Computed values

Formula; Symmetry; System; Theory; Remark; top zone-centre optical mode [1/cm]; measured
TlAlH4; P4/mmm; -; PBE; without LO-TO splitting; 1658; -
LuYO3; P3m1; -; PBEsol; without LO-TO splitting; 524; -
TaSbO5; Cmcm; -; CHGNet 0.3.0 (machine-learned potential); without LO-TO splitting; 930; -
rocksalt ScN; -; (001) in-plane biaxial strain of -3%; PBEsol; without LO-TO splitting; 401; ScN (Fm-3m): highest zone-centre phonon 340.7 cm⁻¹ (film, spectroscopic ellipsometry)
ordered In0.5Ga0.5AlS3; P-3m1; -; PBEsol; without LO-TO splitting; 483; -
Al4PNS3; P-6m2; -; PET-OMAD-S (machine-learned potential); without LO-TO splitting; 512; -
Cs2HfI6; Fm-3m; (110) in-plane biaxial strain of +1%; PET-OMAD-S (machine-learned potential); without LO-TO splitting; 150; -
PbFCl-type ZrOS; -; (001) in-plane biaxial strain of +1.5%; PBE; without LO-TO splitting; 529; -
B20 FeSi; -; -; PBE; without LO-TO splitting; 466; highest zone-centre phonon 466 cm⁻¹ (cubic, single crystal, 20 K, infrared reflectivity with Kramers-Kronig analysis)
fluorite-type TiH2; -; -; CHGNet 0.3.0 (machine-learned potential); without LO-TO splitting; 749; -
ScZnAlC2; P-4m2; at 4 GPa; PBEsol; without LO-TO splitting; 583; -
α-GaN; -; -; PET-OMat-S (machine-learned potential); without LO-TO splitting; 670; highest zone-centre phonon 692 cm⁻¹ (300 K, inelastic x-ray scattering)